Calculated properties

ErAs [Fm-3m] by MS2 -> volume 23.5 Å³/atom [lab value: volume = 23.54 Å³/atom (diffraction)]
cubic SrSnO3 [Pm-3m] by PET-OMAD-S (machine-learned potential) -> volume 13.4 Å³/atom [lab value: SrSnO3 (Pnma): volume = 13.07 Å³/atom (diffraction)]